Calculated properties

Formula & Space group & Case & Method & Volume [Å³ per atom] & expt. \\
\hline
diamond cubic Si & - & - & DFT (PBEsol) & 20.1 & volume 20.02 Å³/atom (298 K, diffraction) \\
CdMn$_{3}$Te$_{4}$ & P$\bar{3}$m1, #164 & at 4.5 GPa & optB86b-vdW & 22.4 & - \\
Fe3CoB4 & Pm & - & PET-OMat-S (machine-learned potential) & 7.9 & - \\
O$_{3}$PbZr & Amm2, #38 & -0.75% uniaxial strain along [010] & DFT (PBEsol) & 14.4 & unstrained O3PbZr (Amm2): volume 14.36 Å³/atom (diffraction) \\